Simulation summary

When Ir2Ga (Pnma) is calculated with r2SCANh, the ΔEf is -0.28 eV per atom.
We ran DFT (r2SCAN) on Ti3B3N (Cmcm) and found that its ΔEf is -1.30 eV per atom.
When Fe31Si (#225) is calculated with DFT (r2SCAN), the ΔEf is -0.03 eV per atom.
We ran r2SCAN+rVV10 on V3Sb4 (#12) and found that its ΔEf is -0.12 eV per atom.
We ran hybrid DFT (HSE06) on ordered Ga0.5Al0.5N (#26) and found that its ΔEf is -1.03 eV per atom.
When Au3Mg2Ba (#191) is calculated with DFT (r2SCAN), the ΔEf is -0.59 eV per atom.
When InYTe3 (#160) is calculated with r2SCAN+rVV10, the ΔEf is -1.03 eV per atom.
We ran DFT (r2SCAN) on Y2BaO4 (#62) and found that its ΔEf is -3.58 eV per atom.
We ran DFT (r2SCAN) on Au2AlBO4 (I-4) and found that its ΔEf is -1.51 eV per atom.
We ran DFT (r2SCAN) on Ga3Os (#136) (without spin polarization) and found that its ΔEf is -0.29 eV per atom. Experiment gives Ga3Os (P42/mnm) a formation enthalpy of -110 kJ/mol (298 K, direct synthesis calorimetry).
When InMoHf2 (#123) is calculated with DFT (r2SCAN), the ΔEf is -0.27 eV per atom.
We ran r2SCAN+rVV10 on Sn3Pb (#115) and found that its ΔEf is 0.09 eV per atom.
We ran DFT (r2SCAN) on Au2Pd3La3 (#189) and found that its ΔEf is -0.92 eV per atom.
We ran r2SCAN+rVV10 on TaTi3N (#221) and found that its ΔEf is -0.83 eV per atom.
We ran r2SCAN+rVV10 on GeSi2S6 (#15) and found that its ΔEf is -0.58 eV per atom.
We ran DFT (r2SCAN) on PtMg2Y (#63) and found that its ΔEf is -0.76 eV per atom.